compound & symmetry & system & functional & volume per atom [Å3/atom] & experiment \\
\hline
orthorhombic Ba$_{3}$Ti$_{2}$SnO$_{9}$ & Cmmm & - & DFT-PBE & 13.5 & - \\
rhombohedral AgBiO$_{2}$ & R$\bar{3}$m & - & optB88-vdW & 19.3 & - \\
AlB2-type ScB$_{2}$ & - & - & CHGNet 0.3.0 (machine-learned potential) & 10.1 & volume 10.08 Å³/atom (diffraction) \\
orthorhombic ordered W$_{0.75}$Mo$_{0.25}$Se$_{2}$ & Pmm2 & under biaxial strain of +1.5% in the (010) plane & CHGNet 0.3.0+D3(BJ) (machine-learned potential) & 20.3 & - \\
monoclinic ordered Zr$_{0.5}$Ti$_{0.5}$O$_{2}$ & P2/c & under biaxial strain of +2.4% in the (001) plane & PET-OMat-S (machine-learned potential) & 13.4 & - \\
Cd2SSe & Pmmn & at 1.5 GPa & rVV10 & 22.1 & - \\
GaAl2N3 & I-4m2 & - & PBEsol+D3(BJ) & 10.7 & - \\
ZnTe & - & under biaxial strain of -1% in the (001) plane & DFT-PBE & 29.2 & unstrained ZnTe (F-43m): volume 28.08 Å³/atom (diffraction) \\
cubic LiCaZn$_{2}$ & F$\bar{4}$3m & - & PW91 & 19.3 & - \\
monoclinic Ta$_{3}$Te$_{4}$ & C2/m & - & PET-OMat-S (machine-learned potential) & 24.1 & - \\
orthorhombic NbMnB$_{4}$ & Pmmm & +3% strain applied along the [010] axis & MACE-MPA-0 (machine-learned potential) & 8.9 & - \\
beta-Y$_{2}$Si$_{2}$O$_{7}$ & C2/m & under biaxial strain of +1.5% in the (100) plane & PET-OMat-S (machine-learned potential) & 13.6 & unstrained Y2Si2O7 (C2/m): volume 12.91 Å³/atom (100 K, diffraction) \\
ZrTi2Si2Ge & Cmmm & at 15 GPa & r2SCAN+rVV10 & 14.5 & - \\
Hf5C2N3 & R-3m & - & DFT-PBE & 12.0 & - \\
cubic Ba$_{2}$YNbO$_{6}$ & Fm$\bar{3}$m & - & DFT-r2SCAN & 15.2 & volume 14.99 Å³/atom (diffraction) \\
tetragonal PtPd$_{3}$Si$_{4}$ & P4mm & - & DFT-PBE & 14.6 & - \\